{"formula": "Mn2CoNi", "sg": "Pmmm, no. 47", "case": "+2.25% biaxial strain in the (100) plane", "xc": "GGA-PBEsol", "net magnetic moment [μB/atom]": 0.28}
{"formula": "BaSrTi2O6", "sg": "Amm2", "xc": "GGA-PBEsol", "lattice constant a [Å]": 7.856, "lattice constant b [Å]": 5.594, "lattice constant c [Å]": 5.606, "density [g/cm³]": 5.617, "mean distance to the nearest neighbour [Å]": 2.067}
{"formula": "H4MgCdO4", "case": "free-standing 2D crystal", "xc": "r²SCAN", "remark": "doubtful", "hole mass (harmonic mean over directions) [m_e]": 1.208}
{"formula": "GeSiO4", "sg": "Cmmm, no. 65", "case": "+2.4% uniaxial strain along [100], other dimensions held", "xc": "GW (G₀W₀@PBE)", "computed band gap [eV]": 4.75}
{"formula": "orthorhombic Ni2Ge", "case": "-0.75% biaxial strain in the (010) plane", "xc": "CHGNet 0.3.0 (machine-learned potential)", "volume [Å³/atom]": 11.9}
{"formula": "monoclinic InGaO3", "case": "+1.6% biaxial strain in the (001) plane", "xc": "PET-OMat-S (machine-learned potential)", "volume [Å³/atom]": 13.1, "experiment": "unstrained InGaO3 (P63/mmc): volume 11.42 Å³/atom (diffraction)"}
{"formula": "alpha-Ta2C", "sg": "P-3m1, no. 164", "case": "-1.5% biaxial strain in the (0001) plane", "xc": "revPBE", "energy relative to the unstrained cell [meV/atom]": 11.15, "mean in-plane stress, positive in tension [GPa]": -8.611}
{"formula": "InAlO3", "sg": "Imma, no. 74", "xc": "MACE-MPA-0 (machine-learned potential)", "lowest optical phonon at the zone centre (negative if imaginary) [cm⁻¹]": 40.77}
{"formula": "Co3C", "sg": "Pnma", "case": "-1.2% uniaxial strain along [100]", "xc": "LDA", "density of states within about 0.4 eV of the Fermi level [states/eV per atom]": 1.052, "spin polarisation near the Fermi level [%]": -53.57, "largest spin moment on one atom [μB]": 1.082}
{"formula": "lambda-WFe2", "xc": "GGA-PBE", "remark": "doubtful", "volume [Å³/atom]": 12.2}
{"formula": "LaSc", "sg": "P4/mmm", "case": "+1% biaxial strain in the (001) plane", "xc": "GGA-PBEsol", "density of states within about 0.2 eV of the Fermi level [states/eV per atom]": 1.095, "mean Fermi velocity [10⁵ m/s]": 3.953}
{"formula": "orthorhombic BaTiO3", "case": "+3% biaxial strain in the (001) plane", "xc": "rigid-ion Morse (force field)", "remark": "doubtful", "volume [Å³/atom]": 13.4, "experiment": "unstrained BaTiO3 (Amm2): volume 12.87 Å³/atom (diffraction)"}
{"formula": "wurtzite ZnO", "sg": "P6_3mc, no. 186", "case": "+3.6% shear strain between [1-100] and [0001]", "xc": "SevenNet-0 (machine-learned potential)", "energy relative to the unstrained cell [meV/atom]": 1.752, "shear stress [GPa]": 1.258}
{"formula": "Sc2GaN3", "sg": "C2/m, no. 12", "xc": "GGA-PBE", "shortest distance from Ga to its first shell of neighbours [Å]": 2.143, "longest distance from Ga to its first shell of neighbours [Å]": 2.281}
{"formula": "Sn2CdSeTe2", "sg": "P3m1, no. 156", "xc": "GGA-PBE", "volume [Å³/atom]": 29.6}
{"formula": "tetradymite-type Sb2SeTe2", "sg": "R-3m", "xc": "PET-OMAD-S+D3(BJ) (machine-learned potential)", "formation energy [eV/atom]": -0.18}
{"formula": "wurtzite BeSe", "sg": "P63mc", "xc": "GGA-PBEsol", "elastic constant C33 [GPa]": 180.3, "elastic constant C44 [GPa]": 43.95}
{"formula": "HgZnSe2", "sg": "P3m1", "xc": "GGA-PBE", "shear modulus (Hill average) [GPa]": 17.91, "Young's modulus (Hill average) [GPa]": 47.76, "elastic constant C11 [GPa]": 68.94, "elastic constant C12 [GPa]": 36.99, "elastic constant C13 [GPa]": 31.78, "elastic constant C33 [GPa]": 93.35}
{"formula": "Pb3Hf2TiO9", "sg": "P4/mmm, no. 123", "case": "at 8 GPa", "xc": "GGA-PBE", "volume [Å³/atom]": 13.2}
{"formula": "KBaHfNbO6", "sg": "F-43m", "xc": "GGA-PBEsol", "remark": "without LO-TO splitting", "highest zone-center phonon frequency [cm-1]": 847}
{"formula": "MnOF", "sg": "Pnma, no. 62", "case": "-1.5% biaxial strain in the (100) plane", "xc": "rev-vdW-DF2", "lattice constant a [Å]": 11.51, "lattice constant b [Å]": 3.663, "lattice constant c [Å]": 3.188, "density [g/cm³]": 4.445, "mean distance to the nearest neighbour [Å]": 1.894, "shortest distance from Mn to its first shell of neighbours [Å]": 1.894}
{"formula": "VN", "sg": "P63/mmc", "case": "-3% biaxial strain in the (0001) plane", "xc": "r²SCAN", "strain normal to the (0001) plane [%]": 1.364}
{"formula": "β-GaS", "sg": "P6_3/mmc, no. 194", "case": "+3% biaxial strain in the (0001) plane", "xc": "GW (G₀W₀@PBE)", "computed smallest direct gap [eV]": 1.972, "experiment": "unstrained GaS (hexagonal, P63/mmc): smallest direct gap 3.05 eV"}
{"formula": "Ag3Sn", "sg": "Pm-3m, no. 221", "case": "on the lattice of Pt3Sn", "xc": "GGA-PBE", "remark": "without LO-TO splitting", "highest zone-center phonon frequency [cm-1]": 195}
{"formula": "WMoN2", "sg": "P3m1, no. 156", "case": "-1.5% biaxial strain in the (10-10) plane", "xc": "LDA", "energy relative to the unstrained cell [meV/atom]": 7.657, "mean in-plane stress, positive in tension [GPa]": -6.646}
{"formula": "MoPd2NiGe2", "sg": "P-4m2, no. 115", "case": "-2.4% biaxial strain in the (100) plane", "xc": "MACE-MPA-0 (machine-learned potential)", "volume [Å³/atom]": 14.8}
{"formula": "Sr2LaRuO6", "sg": "R-3, no. 148", "xc": "HSE06@PBE", "remark": "not the ground state", "computed band gap [eV]": 2.26}
{"formula": "CSiO4", "sg": "P-3m1", "xc": "GGA-PBEsol", "remark": "doubtful", "mean electron effective mass [m_e]": 0.46}
{"formula": "InAlSe3", "sg": "R32, no. 155", "xc": "LDA", "remark": "without LO-TO splitting", "highest zone-center phonon frequency [cm-1]": 296}
{"formula": "CoAl", "sg": "P2_13, no. 198", "case": "+4.5% biaxial strain in the (111) plane", "xc": "GGA-PBEsol", "lattice constant a [Å]": 4.631, "density [g/cm³]": 5.768, "mean distance to the nearest neighbour [Å]": 2.404, "shortest distance from Al to its first shell of neighbours [Å]": 2.347, "longest distance from Al to its first shell of neighbours [Å]": 2.963, "strain normal to the (111) plane [%]": -3.484, "experiment": "unstrained CoAl (B2, Pm-3m): density 6.14 g/cm³ (from lattice parameters)"}
{"formula": "rutile-type ZrO2", "sg": "P42/mnm", "xc": "GGA-PBEsol", "volume [Å³/atom]": 12.7, "experiment": "ZrO2 (P21/c): volume 11.88 Å³/atom (diffraction)"}
{"formula": "Li4CoZnIn2", "sg": "R3m, no. 160", "case": "+0.8% biaxial strain in the (10-10) plane", "xc": "GGA-PBEsol", "density of states within about 0.2 eV of the Fermi level [states/eV per atom]": 0.459, "energy relative to the unstrained cell [meV/atom]": 0.719, "mean in-plane stress, positive in tension [GPa]": 0.880}